Computed values

Ni6MnO8 in R-3m by PBEsol+U → maximum site-projected spin moment 3.144 μ_B
K₄FeNi₃F₁₂ (potassium iron nickel fluoride) in Cmmm by DFT (r2SCAN) → maximum site-projected spin moment 3.710 μ_B
FeBiLaScO₆ in R3 by PBE+U (remark: not the ground state) → maximum site-projected spin moment 4.347 μ_B
KCrF3 in I4/mcm by DFT (r2SCAN) → maximum site-projected spin moment 3.245 μ_B; vs measured: KCrF3 (monoclinic perovskite (I112/m), C2/m): ordered moment 3.34 μB (for Cr, 10 K, neutron powder diffraction)
Li₂NiCl₄ (lithium nickel chloride) in Cmmm by DFT (PBEsol) → maximum site-projected spin moment 1.451 μ_B
LuCo4B4 in P42/nmc by DFT (PBE) → maximum site-projected spin moment 0.000 μ_B
chromous bromide (CrBr₂) in C2/m by PBE+D3(BJ) (remark: not the ground state) → maximum site-projected spin moment 3.675 μ_B, relative total energy (P42/mnm phase taken as zero) -3.77 meV/atom
CuZn₅O₆ (copper zinc oxide) in Cm by DFT (PBE) → maximum site-projected spin moment 0.567 μ_B
Ba₂BiIrO₆ (barium bismuth iridium oxide) in Fm3̄m by LAK → maximum site-projected spin moment 1.247 μ_B
Li2MnSeO6 in Pnn2 by DFT (r2SCAN) → maximum site-projected spin moment 2.840 μ_B
TiHfBaEuO₆ in F4̄3m, biaxially strained by -3% in the (001) plane, cell otherwise fixed by DFT (r2SCAN) → maximum site-projected spin moment 6.508 μ_B
La3GdPt4Bi4 in P-43m by DFT (r2SCAN) → maximum site-projected spin moment 6.827 μ_B
BaLaVO₄ (barium lanthanum vanadium oxide) in I4mm by DFT (r2SCAN) → maximum site-projected spin moment 1.750 μ_B
KLaRu₂O₆ (potassium lanthanum ruthenium oxide) in P4/mmm by DFT (r2SCAN) (remark: doubtful) → maximum site-projected spin moment 1.385 μ_B
CrFeAlSb (chromium iron aluminum antimonide) in P2₁ by optB86b-vdW → maximum site-projected spin moment 2.178 μ_B
FeZn₂V₂O₈ (iron zinc vanadium oxide) in Cmce by PBE+U → maximum site-projected spin moment 3.730 μ_B
Ni₂HfTiO₆ (nickel hafnium titanium oxide) in R3 by DFT (r2SCAN) → maximum site-projected spin moment 1.662 μ_B
chromium orthoniobate (CrNbO₄) in I4̄m2, biaxially strained by +3% in the (001) plane, cell otherwise fixed by revTPSS → maximum site-projected spin moment 2.824 μ_B
LiFeS2O8 in C2/m, at 2 GPa by SCAN → maximum site-projected spin moment 4.183 μ_B; vs measured: LiFeS2O8 (P21/c) at ambient pressure: ordered moment 4.33 μB (for Fe, 1.85 K, neutron powder diffraction)
intermetallic CaEuAl₈ in Cmmm by DFT (PBE) → maximum site-projected spin moment 6.543 μ_B
Li₃Co₃VO₈ (lithium cobalt vanadium oxide) in C2/m by PBE+U → maximum site-projected spin moment 0.980 μ_B
Sb₂RuAlO₆ in C2/m, under an applied pressure of 12 GPa by DFT (LDA) (remark: doubtful) → maximum site-projected spin moment 0.001 μ_B
RuMnO4 in C2/m by DFT (r2SCAN) → maximum site-projected spin moment 4.350 μ_B
SrCaVO₄ (strontium calcium vanadium oxide) in I4mm by hybrid DFT (HSE06) → maximum site-projected spin moment 0.814 μ_B